In experiments on GaP (P63mc), the band gap is 2.19 eV (nanostructure, film, 10 K, photoluminescence excitation). Within PBEsol+SOC, wurtzite GaP [P63mc] is found to have a calculated band-gap energy of 1.32 eV. Measurements on unstrained IrMn (P4/mmm) find a volume of 13.53 Å³/atom (diffraction). Within SevenNet-l3i5 (machine-learned potential), IrMn [P4/mmm, No. 123] (under biaxial strain of +2.4% in the (001) plane) is found to have a volume per atom of 13.3 Å^3/atom. HfZr2TiO8 [C222, No. 21] (-3% (001) biaxial strain, out-of-plane dimension fixed) was studied in PBEsol, where its E(ε) − E(0) equals 31.54 meV atom⁻¹ and its average in-plane stress (σ_xx + σ_yy)/2 (tensile > 0) equals -13.04 GPa. BaSrTi2O6 [P4/mmm, No. 123] (P4/mmm-type order, 33% pairs of dissimilar atoms) was studied in SevenNet-0 (machine-learned potential), where its relative energy vs. Fm-3m ordering equals -6.610 meV atom⁻¹. Within r2SCAN, BVO4 [I-4, No. 82] (under 2 GPa) is found to have a unit-cell parameter a of 4.596 Å, a c of 7.216 Å, a density of 2.739 g/cm³, a mean nearest-neighbor separation of 1.502 Å, a shortest V–neighbor distance in the first coordination shell of 1.707 Å and a maximum first-shell bond length around vanadium of 1.707 Å. Hf2Ag [I4/mmm, No. 139] was studied in PBEsol, where its lowest optical phonon frequency at Γ (imaginary shown as negative) equals 109.3 cm-1. Hf3TiO8 [I-42m, No. 121] (ε_[110] = +2.4%, uniaxial) was studied in GLLB-SC, where its calculated direct band gap equals 5.782 eV. Within r2SCAN, InGaO3 [I4/mcm, No. 140] (under 7.5 GPa) is found to have a harmonic mean of the directional hole effective masses of 0.892 m₀. YHfZr3AlN2 [P3m1, No. 156] (under 10 GPa) was studied in PBEsol, where its unit-cell parameter a equals 3.164 Å, its c equals 14.94 Å, its density equals 7.640 g/cm³, its mean nearest-neighbor separation equals 2.414 Å, its shortest N–neighbor distance in the first coordination shell equals 2.185 Å and its maximum first-shell bond length around nitrogen equals 2.243 Å. Within r2SCAN, SbAl2PAs2 [I-4m2] (at 2 GPa) is found to have a calculated band-gap energy of 0.00 eV. Within PBE, Zn2Sn2C3 [R3m, No. 160] is found to have a calculated band-gap energy of 0.00 eV. Within PBE, In6SbBi5 [Pmm2] (+2% biaxial strain in the (001) plane) is found to have a volume per atom of 31.3 Å^3/atom.